Simulation summary

Compound, Space group, System, lab value, Functional, Remark, Result
monoclinic ruthenium platinum nickel germanide (RuPtNi2Ge4), "Pm, No. 6", under biaxial strain of +1.5% in the (010) plane, -, DFT (LDA), doubtful, strain energy per atom 3.355 meV atom⁻¹
trigonal hafnium molybdenum nitride (HfMoN2), "P-3m1, No. 164", under biaxial strain of +1.6% in the (11-20) plane, -, DFT-r2SCAN, -, density of states within about 0.2 eV of the Fermi energy 0.276 states/eV per atom; Fermi velocity averaged over the Fermi surface 3.664 10⁵ m/s; strain energy per atom 11.11 meV atom⁻¹; average in-plane stress (σxx + σyy)/2 (tensile > 0) 10.25 GPa
CsCl-type ScAg, -, -, -, DFT-PBEsol, -, elastic stiffness c44 48.83 GPa; Voigt-Reuss-Hill Poisson ratio ν_VRH 0.325; polycrystalline longitudinal elastic wave velocity vl 4.622 km s⁻¹; transverse sound velocity vt of the polycrystalline aggregate 2.354 km s⁻¹; elastic Debye temperature θD 292.3 K
InGa5As3P3, P3m1, -, -, DFT-r2SCAN, doubtful: it includes the strain energy of another functional's geometry, formation energy per atom -0.42 eV atom⁻¹
hexagonal ordered W0.5Mo0.5Se2, "P-6m2, No. 187", -, -, optB88-vdW, -, formation energy per atom -0.57 eV atom⁻¹
24R-SiC, R3m, "+1.5% uniaxial strain along [11-20], other dimensions held", "unstrained SiC (3C, F-43m): smallest direct gap 6.0 eV (298 K)", DFT-PBE, -, calculated Eg (direct) 2.812 eV
Ba2LaNbO6, C2/m, -1.5% biaxial strain in the (010) plane, -, DFT-PBEsol, -, CBM effective mass 0.77 m_e
tetragonal HfTiAg intermetallic, "I4mm, No. 107", under biaxial strain of -0.5% in the (100) plane, -, DFT-PBEsol, -, c lattice constant 11.52 Å; volumetric mass density 10.22 g/cm³; average nearest-neighbor distance 2.839 Å; minimum first-shell distance around Ag 2.814 Å; distance from silver to the furthest atom in its first coordination sphere 3.085 Å; lattice strain Δd/d0 of the (100) planes 0.469 %
magnesium tin sulfide (MgSnS2), -, 2D sheet, -, DFT-r2SCAN, -, direction-averaged hole mass mh (harmonic mean) 1.538 m_e
orthorhombic bismuth niobium telluride (BiNbTe4), "Imma, No. 74", under biaxial strain of +0.5% in the (010) plane, -, PET-OMAD-S (machine-learned potential), -, strain energy per atom 0.050 meV atom⁻¹; average in-plane stress (σxx + σyy)/2 (tensile > 0) 0.049 GPa
orthorhombic strontium nickel oxide (SrNiO2), "Cmcm, No. 63", (100)-layered antiferromagnetic order, -, DFT-PBEsol, -, density of states within about 0.4 eV of the Fermi energy 0.404 states/eV per atom; maximum site-projected spin moment 0.394 μ_B; energy with respect to the ferromagnetically initialized state 2.55 meV per Ni atom
tetragonal Fe2Co3Au3 intermetallic, "P-4m2, No. 115", -, -, DFT-PBE, -, formation energy per atom 0.13 eV atom⁻¹
tetragonal lanthanum iron scandium oxide (La2FeScO6), "P4/mmm, No. 123", -, -, DFT (LDA), -, calculated band gap Eg 0.00 eV
Nb2WMoO8, C2/m, +2.4% biaxial strain in the (100) plane, -, DFT-HSE06, -, net magnetization 0.12 μB/atom
rhombohedral PdCoAl4 intermetallic, "R-3m, No. 166", at a pressure of 10 GPa, -, DFT-r2SCAN, -, atomic volume 14.8 Å³ per atom
orthorhombic CoPt2Ni intermetallic, "Pmmm, No. 47", "ε_biax = +3% in the (100) plane, all other strains zero", -, revPBE, -, calculated band gap Eg 0.00 eV
Pd, -, -, "longitudinal speed of sound 4372 m/s (polycrystal, 293 K), transverse speed of sound 1900 m/s, or 1.9 km/s (fcc), Debye temperature 274 K (compiled low-temperature limit)", MACE-MPA-0 (machine-learned potential), -, polycrystalline longitudinal elastic wave velocity vl 4.215 km s⁻¹; transverse sound velocity vt of the polycrystalline aggregate 2.016 km s⁻¹; elastic Debye temperature θD 270.6 K
hexagonal GeO2, "P6422, No. 181", in the TiO2 lattice, "unstrained GeO2 (rutile, P42/mnm): band gap 4.68 eV", B3LYP, -, calculated Eg (direct) 3.552 eV
tetragonal calcium chromium oxide (Ca4Cr3O10), "I4/mmm, No. 139", -, -, PBE+U, -, formation energy per atom -2.64 eV atom⁻¹
P, Cmce, at 0.5 GPa, "P (Cmce) at ambient pressure: volume 19.03 Å³/atom (293 K, diffraction)", DFT (LDA), -, atomic volume 17.0 Å³ per atom
rhombohedral lithium titanium oxide (Li8TiO6), "R-3, No. 148", -, -, TASK, -, direction-averaged hole mass mh (harmonic mean) 1.376 m_e
orthorhombic cobalt nickel silicide (CoNi3Si8), "Pmmm, No. 47", under biaxial strain of +2% in the (001) plane, -, PET-MAD-S 1.6 (machine-learned potential), without LO-TO splitting, highest-frequency Γ mode without LO–TO splitting 391 cm^-1
W2Mo2Se3STe4, -, "2D sheet, biaxially strained in plane by +0.5%", -, DFT-r2SCAN, doubtful, ionization potential 5.70 eV
rhombohedral HfSiC2, "R3m, No. 160", at a pressure of 3 GPa, -, PET-OMat-S+D3(BJ) (machine-learned potential), -, atomic volume 12.8 Å³ per atom
orthorhombic BaPbO3, -, under biaxial strain of +1.6% in the (001) plane, -, HSE06@PBE, "doubtful: the step to a band edge, which was taken from another method's bands, may not hold here", calculated band gap Eg 0.35 eV
monoclinic HfZrS2Se2, "Pm, No. 6", +0.8% axial strain in the [010] direction, -, PET-OMat-S+D3(BJ) (machine-learned potential), -, atomic volume 23.1 Å³ per atom
WCo7, P4/mmm, -, -, DFT-PBEsol, -, density of states within about 0.2 eV of the Fermi energy 0.942 states/eV per atom; spin polarization near the Fermi level -57.48 %; maximum site-projected spin moment 1.864 μ_B
orthorhombic chromium niobium sulfide (CrNbS4), "Cmmm, No. 65", (001)-layered antiferromagnetic order, -, DFT-PBEsol, -, volumetric mass density 4.165 g/cm³; average nearest-neighbor distance 2.322 Å
trigonal ordered In0.75Ga0.25Se, "P3m1, No. 156", -1% axial strain in the [1-100] direction, -, MACE-MPA-0+D3(BJ) (machine-learned potential), -, atomic volume 28.8 Å³ per atom
monoclinic Y2Al3BN6, "Cm, No. 8", -, -, PET-OMat-S+D3(BJ) (machine-learned potential), -, atomic volume 12.1 Å³ per atom
tetragonal potassium lanthanum ruthenium oxide (KLaRu2O6), "P4/mmm, No. 123", -, -, SevenNet-0 (machine-learned potential), -, atomic volume 12.6 Å³ per atom
cubic MnRhCoSn intermetallic, "F-43m, No. 216", at a pressure of 15 GPa, -, DFT-PBE, doubtful, density of states within about 0.2 eV of the Fermi energy 0.257 states/eV per atom; spin polarization near the Fermi level 82.48 %